First-principles data

A neutral aluminum antisite on the antimony site in Al$_{6}$P$_{2}$As$_{3}$Sb (Pm) (72-atom cell) was studied in mBJ, where its theoretical largest energy gap near the Fermi level equals 0.615 eV and its theoretical HOMO-LUMO gap equals 0.615 eV.
Within PBEsol+D3, aluminum replacing zinc (site 2 of 2) in Zn$_{2}$HgMgTe$_{4}$ (R3m) (1 in 8) (remark: doubtful) is found to have a theoretical largest energy gap near the Fermi level of 0.516 eV.
Pb substituting for Al in La2ScAlO6 (P21/c) (1 in 4) was studied in HSE06, where its theoretical largest energy gap near the Fermi level equals 2.523 eV, its theoretical HOMO-LUMO gap equals 0.730 eV, its net spin magnetisation per cell equals 1 Bohr magnetons and its maximum spin magnetic moment on a single atom equals 0.233 Bohr magnetons.
Sn$_{2}$Sr$_{4}$PO$_{7}$ (Cm) (close pair) was studied in LDA (remark: doubtful), where its theoretical largest energy gap near the Fermi level equals 0.275 eV.
Within HSE06, a neutral oxygen-site vacancy (site 2 of 3) in Al$_{4}$SrBaO$_{8}$ (Imm2) (28-atom cell) is found to have a theoretical largest energy gap near the Fermi level of 4.057 eV and a theoretical HOMO-LUMO gap of 4.057 eV.
As measured, undoped In2S3 (β, I41/amd) has a band gap of 2.0 eV (direct). Within HSE06, gold replacing indium in epsilon-diindium trisulfide (1 in 12) is found to have a theoretical largest energy gap near the Fermi level of 1.303 eV and a theoretical HOMO-LUMO gap of 1.303 eV.
Within r2SCAN+D3(BJ), a sheet of Bi2SSeI2 is found to have a theoretical largest energy gap near the Fermi level of 1.942 eV and a theoretical HOMO-LUMO gap of 1.942 eV.
In experiments on undoped CaO (Fm-3m), the band gap is 6.9 eV (direct, from optical data). Within vdW-DF-cx, strontium replacing calcium in rock salt burnt lime (Fm$\bar{3}$m) (1 in 27) is found to have a theoretical largest energy gap near the Fermi level of 3.617 eV and a theoretical HOMO-LUMO gap of 3.617 eV.
As measured, SiO2 (P42/mnm) has an optical gap of 8.75 eV (single crystal, 290 K, optical absorption threshold). Within r2SCAN+D3(BJ), rutile-type silicon(IV) oxide is found to have a theoretical largest energy gap near the Fermi level of 6.482 eV and a theoretical HOMO-LUMO gap of 6.482 eV.
Within HSE06, AlGa$_{4}$As$_{2}$Sb$_{3}$ (Cm) is found to have a theoretical largest energy gap near the Fermi level of 1.018 eV and a theoretical HOMO-LUMO gap of 1.018 eV.
When undoped GeS2 (amorphous) is measured, the optical gap is 3.07 eV. Tin replacing germanium (site 1 of 2) in germanium disulphide (GeS$_{2}$) (Fdd2) (1 in 12) was studied in v2-sregTM, where its theoretical largest energy gap near the Fermi level equals 2.667 eV and its theoretical HOMO-LUMO gap equals 2.667 eV.
Within r2SCAN0, manganese replacing germanium in zinc metagermanate ilmenite (1 in 8) is found to have a theoretical largest energy gap near the Fermi level of 5.406 eV, a theoretical HOMO-LUMO gap of 5.406 eV, a net spin magnetisation per cell of 3 Bohr magnetons and a maximum spin magnetic moment on a single atom of 2.801 Bohr magnetons.
S substituting for Se in NaGdSe2 (R-3m) (7.14% S) was studied in HSE06 (remark: doubtful: the k-points may have missed a band edge, or a crossing of bands), where its theoretical largest energy gap near the Fermi level equals 3.215 eV and its theoretical HOMO-LUMO gap equals 3.215 eV.
In experiments on undoped TiS2 (C6, P-3m1), the optical gap is 0.7 eV (298 K, Ti1+xS2, x near 0). Within HSE06, zirconium replacing titanium in titanium disulphide (TiS$_{2}$) (I4$_{1}$/amd) (1 in 8) is found to have a theoretical largest energy gap near the Fermi level of 0.350 eV and a theoretical HOMO-LUMO gap of 0.350 eV.
Within HSE06, a neutral zinc-site vacancy (site 2 of 2) in ZnCdMg$_{2}$S$_{4}$ (P3m1) (48-atom cell) is found to have a theoretical largest energy gap near the Fermi level of 2.592 eV, a theoretical HOMO-LUMO gap of 0.032 eV, a net spin magnetisation per cell of 2 Bohr magnetons and a maximum spin magnetic moment on a single atom of 0.361 Bohr magnetons.
Neutral lithium in an interstitial position in Cr$_{2}$ScRbO$_{8}$ (C2/m) (36-atom cell) was studied in evGW@r2SCAN (remark: doubtful), where its theoretical largest energy gap near the Fermi level equals 3.531 eV.